DFT results

Within hybrid DFT (HSE06), MgRhSc2 in P4mm, #99 (under 6 GPa) is found to have a net magnetic moment μ of 0.3 μ_B/atom.

Within AM05, SrFe2O6 in P-31m (remark: not the ground state) is found to have a net magnetic moment μ of 0.7 μ_B/atom.

C2Hf3N2V in P4mm, #99 was studied in DFT (r2SCAN), where its net magnetic moment μ equals 0.2 μ_B/atom.

Within hybrid DFT (HSE06), Co3CuAl2 in P4mm (+3% biaxial strain in the (001) plane) is found to have a net magnetic moment μ of 0.9 μ_B/atom.

Within TASK, Co2RuW in I-4m2, #119 is found to have a net magnetic moment μ of 0.7 μ_B/atom.

Within AM05, Mn3Pb in P63/mmc is found to have a net magnetic moment μ of 1.2 μ_B/atom.

Within PBEsol+SOC, Fe3Pt6MnNi2 in C2/m (remark: not the ground state) is found to have a net magnetic moment μ of 1.3 μ_B/atom.

Within DFT-PBEsol, Fe2NNiZn in P4/mmm, #123 is found to have a net magnetic moment μ of 0.7 μ_B/atom.

Within DFT-PBEsol, LaNiO3 in R-3c is found to have a net magnetic moment μ of 0.1 μ_B/atom.

Within rSCAN, L10 MnPd in P4/mmm is found to have a net magnetic moment μ of 0.0 μ_B/atom.

I6Pb2V in C2/m, #12 (in the VSn2I6 lattice) was studied in DFT (r2SCAN), where its net magnetic moment μ equals 0.3 μ_B/atom.

Within DFT (r2SCAN), MnRuScSi2 in I-4m2, #119 is found to have a net magnetic moment μ of 0.6 μ_B/atom.

Al4CuNiRh6 in I4/mmm, #139 ((100) in-plane biaxial strain of -1.5%) was studied in DFT-PBEsol, where its net magnetic moment μ equals 0.1 μ_B/atom.

Ag2Co3PtSc2 in Fmmm, #69 was studied in DFT-PBEsol, where its net magnetic moment μ equals 0.3 μ_B/atom.

Within DFT-PBEsol, F3Ni in Pm-3m, #221 is found to have a net magnetic moment μ of 0.1 μ_B/atom.

Within optPBE-vdW, CrFe2Si in I4/mmm, #139 is found to have a net magnetic moment μ of 0.5 μ_B/atom. In the lab, CrFe2Si (Fm-3m) shows a saturation moment per atom of 0.525 μB (polycrystal, 5 K, SQUID magnetometry).